First-principles data

According to PBE+D3(BJ), a two-dimensional structure of HfSnSe2Te2 in Pm, monoclinic (1 layer) has a density of electronic states g(E) within roughly 0.2 eV on either side of the Fermi level of 0.249 states/eV per atom.
At the GGA-PBE level, the (100) surface plane of Cd2ZnSe3 in I-4m2, tetragonal (4.3 Å film) shows a surface formation energy of 0.22 J/m^2.
According to r2SCAN+rVV10, the (100) surface plane of ferroelectric orthorhombic zirconium(IV) oxide (5.3 Å film) (remark: doubtful: the cells may differ in a second way, such as a distortion that only some of them made, so their differences needn't come from the stated change) has a CBM depth below vacuum of 3.46 eV. Experiment gives ZrO2 (phase not stated) an electron affinity of 2.5 eV.
At the GGA-PBEsol level, PdPb2 in I4/mcm, tetragonal shows an atomic volume of 22.9 Å³ per atom. In experiments on PdPb2 (I4/mcm), the volume is 22.95 Å³/atom (diffraction).
According to optB86b-vdW, a two-dimensional structure of Sn3S2Se4 in Cm, monoclinic (2 layers) (remark: doubtful) has an ionization potential (IP) of 6.00 eV.
According to LAK, Ta3Nb3C2N in P3, trigonal (remark: doubtful: it includes the strain energy of another functional's geometry) has an E_f of -0.76 eV atom⁻¹.
At the GGA-PBEsol level, a (11-20)-oriented slab of TiTaC (about 9 Å thick) shows a vacuum work function of 3.46 eV.
According to DFT-LDA, galena (lead monosulfide) has an E_f of -0.62 eV atom⁻¹. Experiment gives it a formation enthalpy of -100.4 kJ/mol (298 K).
At the r²SCAN level, a neutral vacancy on the oxygen sublattice (V_O) in anti-CdI2-type disilver oxide (27-atom cell) shows a density of electronic states g(E) within roughly 0.4 eV on either side of the Fermi level of 0.377 states/eV per atom.
According to r²SCAN, the (11-20) surface of InGaZnO4 in R3m (8.2 Å film) has a surface formation energy of 1.25 J/m^2.
According to BLYP, the (010) surface plane of beta-TaNO (7.5 Å film) has a calculated band gap E_g of 0.74 eV. Experimentally, bulk TaNO (P21/c) has a band gap of 2.5 eV.
At the GGA-PBEsol level, the (0001) surface plane of Ni3Sn in P6_3/mmc, hexagonal (4.2 Å film) shows a vacuum work function of 4.74 eV.